Computed values

Q: What does HLE16 give for SnCd2HgSe4 (I-4, no. 82)?
A: The harmonic mean of the directional hole effective masses is 1.128 m₀.

Task: estimate the r²SCAN+D3(BJ) result for a sheet of WMoS3Se (Pmn21) (3 layers).
Answer: harmonic mean of the directional hole effective masses 0.971 m₀

Task: estimate the r²SCAN+SOC result for In3GaP3Sb (Amm2, no. 38).
Answer: harmonic mean of the directional hole effective masses 0.112 m₀

Q: What does mTASK give for Zn3Al3As2PS3 (Cm, no. 8)?
A: The harmonic mean of the directional hole effective masses is 0.373 m₀.

Q: What does TASK give for Bi2Sb2STe5 (P2/m)?
A: The harmonic mean of the directional hole effective masses is 0.121 m₀.

Q: What does r2SCAN give for dicalcium manganate (Pbam, no. 55)?
A: The harmonic mean of the directional hole effective masses is 2.224 m₀ and the largest single-site spin moment (m_max) is 2.703 μB.
Measurements on Ca2MnO4 (I41/acd) find an ordered moment of 2.6 μB (for Mn, 1.5 K, neutron powder diffraction).

Q: What does r2SCAN give for YCuSe2 (P2/m, no. 10)?
A: The harmonic mean of the directional hole effective masses is 0.394 m₀, the arithmetic mean of the Voigt and Reuss shear moduli is 29.47 GPa, the Young's modulus (Voigt–Reuss–Hill average) is 76.01 GPa, the polycrystalline Poisson's ratio ν (Hill average) is 0.289, the speed of sound (longitudinal, polycrystalline) is 4.225 km s⁻¹ and the shear sound speed (polycrystalline) is 2.300 km s⁻¹.

Q: What does r2SCAN give for CaAgAuSiS4 (C2, no. 5)?
A: The harmonic mean of the directional hole effective masses is 0.452 m₀ and the median energy of optical excitations is 6.008 eV.

Task: estimate the r2SCAN result for CsTlCu2Cl4 (I222, no. 23).
Answer: harmonic mean of the directional hole effective masses 2.192 m₀

Task: estimate the r2SCAN result for barium metaniobate (Pbam, no. 55) (remark: doubtful).
Answer: harmonic mean of the directional hole effective masses 1.882 m₀

Q: What does mBEEF give for Cs2K2CdAs2 (R-3m)?
A: The harmonic mean of the directional hole effective masses is 1.630 m₀.

Task: estimate the r2SCAN result for Pb6S2Te3Se (Cm, no. 8) (remark: doubtful).
Answer: harmonic mean of the directional hole effective masses 0.149 m₀

Task: estimate the LDA result for AlGa5Si6P6 (Cm, no. 8).
Answer: harmonic mean of the directional hole effective masses 0.255 m₀

Q: What does SCAN+rVV10 give for SrGeN2 (P2_1/c, no. 14) (remark: doubtful)?
A: The harmonic mean of the directional hole effective masses is 1.919 m₀.

Q: What does r2SCAN give for Cd2Al8As7PS2 (Pm, no. 6)?
A: The harmonic mean of the directional hole effective masses is 0.333 m₀, the median energy of optical excitations is 5.050 eV and the alloy formation enthalpy from the R3m parent compounds CdAl4P4S and CdAl4As4S is 1.485 meV atom⁻¹.

Task: estimate the BEEF-vdW result for spinel manganese gallate (remark: not the ground state; doubtful).
Answer: harmonic mean of the directional hole effective masses 0.915 m₀